{"formula": "orthorhombic PtU", "sg": "Cmcm", "xc": "PBEsol", "remark": "doubtful: this method may have relaxed the cell to another structure than the given one", "average volume per atom [A^3/atom]": 20.2, "measured": "volume 21.93 Å³/atom (diffraction)"}
{"formula": "tetragonal Br2Cl4MoRb2", "sg": "I4/mmm", "xc": "PBEsol", "average volume per atom [A^3/atom]": 28.5}
{"formula": "monoclinic Bi3S2Sc6Te", "sg": "C2/m", "xc": "r2SCAN", "average volume per atom [A^3/atom]": 23.4}
{"formula": "monoclinic SeSrTe", "sg": "Cc", "xc": "PBEsol", "average volume per atom [A^3/atom]": 31.6}
{"formula": "rhombohedral Al4CoNi2", "sg": "R-3m", "xc": "r2SCAN", "average volume per atom [A^3/atom]": 12.8}
{"formula": "CuAg3Al3", "sg": "R3", "xc": "SOGGA", "average volume per atom [A^3/atom]": 15.1}
{"formula": "monoclinic B4Co3Ni", "sg": "Pm", "xc": "r2SCAN", "average volume per atom [A^3/atom]": 7.7}
{"formula": "L12 Fe3Ga", "xc": "SevenNet-l3i5 (machine-learned potential)", "average volume per atom [A^3/atom]": 12.2, "measured": "volume 12.45 Å³/atom (diffraction)"}
{"formula": "orthorhombic Co3Fe3Ni", "sg": "Fmm2", "xc": "r2SCAN", "average volume per atom [A^3/atom]": 11.2}
{"formula": "Ir4Al3Sn3", "sg": "P2/m", "xc": "PBEsol", "average volume per atom [A^3/atom]": 17.4}
{"formula": "tetragonal N2SbU2", "sg": "I4/mmm", "xc": "rVV10", "average volume per atom [A^3/atom]": 19.1, "measured": "volume 18.70 Å³/atom (diffraction)"}
{"formula": "Ti3Ir2NiSi3", "sg": "P-62m", "xc": "PBEsol", "average volume per atom [A^3/atom]": 13.6}
{"formula": "rhombohedral AuCuPt2", "sg": "R-3m", "xc": "EAM (force field)", "average volume per atom [A^3/atom]": 14.5}
{"formula": "tetragonal Br2Cl4Cs2Mn", "sg": "I4/mmm", "xc": "MACE-MPA-0 (machine-learned potential)", "average volume per atom [A^3/atom]": 35.0}
{"formula": "TaMoRhCo", "sg": "Fmmm", "xc": "PBEsol", "average volume per atom [A^3/atom]": 14.0}
{"formula": "hexagonal PdTe", "xc": "rev-vdW-DF2", "average volume per atom [A^3/atom]": 22.4, "measured": "volume 21.17 Å³/atom (diffraction)"}